Computed values

Zr<sub>2</sub>InC MAX phase, biaxially strained by +1.5% in the (0001) plane | r2SCAN+rVV10 | theoretical electronic band gap 0.00 eV
ScAlN2 [R-3m] | GW (G₀W₀@PBE) | theoretical electronic band gap 1.92 eV
Sr2HfSnO6 [I4/m] | PBE0@PBE | theoretical electronic band gap 6.31 eV
rubidium sodium lithium sulfide (Rb<sub>3</sub>NaLi<sub>4</sub>S<sub>4</sub>) [P-43m] | HSE06 | theoretical electronic band gap 3.21 eV
HfPbSi<sub>2</sub>O<sub>8</sub> [Imm2], P = 5 GPa | HSE06@PBE | theoretical electronic band gap 3.34 eV
manganous chloride [C2/m], biaxially strained by -2% in the (001) plane | rev-vdW-DF2 | theoretical electronic band gap 1.56 eV
germanium(IV) oxide [P4<sub>2</sub>/mnm], in the unit cell of TiO<sub>2</sub> | GW (G₀W₀@PBE) | theoretical electronic band gap 2.19 eV; vs measured: unstrained GeO2 (rutile, P42/mnm): band gap 4.68 eV (10 K, optical absorption)
GeZrCSn [P3m1] | LDA | theoretical electronic band gap 0.00 eV
magnesium cadmium tin oxide (MgCd<sub>2</sub>Sn<sub>3</sub>O<sub>6</sub>) [P3m1], in the unit cell of MgCd<sub>2</sub>Zn<sub>3</sub>O<sub>6</sub> | PBE | theoretical electronic band gap 0.00 eV
europium gallium oxide (Eu<sub>3</sub>GaO) [Pm-3m], +1.5% uniaxial strain parallel to [111] | PBE | theoretical electronic band gap 0.00 eV
scandium iron oxide (ScFeO<sub>3</sub>) [R3m] | revTPSS | theoretical electronic band gap 0.00 eV
ZrSnS2Se2 [Pm], +2.4% biaxial strain in the (100) plane | LDA | theoretical electronic band gap 0.00 eV
SnSi<sub>4</sub>C<sub>5</sub> [Cm], +0.5% uniaxial strain parallel to [010] | optB88-vdW | theoretical electronic band gap 1.23 eV
rock-salt germanium(II) telluride | HSE06 | theoretical electronic band gap 0.51 eV; vs measured: GeTe (R3m): optical gap 0.8 eV (crystalline, approximate absorption edge, probably Burstein-shifted above the true gap)
potassium yttrium titanium oxide (KYTi<sub>2</sub>O<sub>6</sub>) [P4/mmm], in the unit cell of KYHf<sub>2</sub>O<sub>6</sub> | r2SCAN | theoretical electronic band gap 1.79 eV
LiAgGeO3 [Pmm2], +1% uniaxial strain along [001], other dimensions held | HSE06@PBE | theoretical electronic band gap 1.96 eV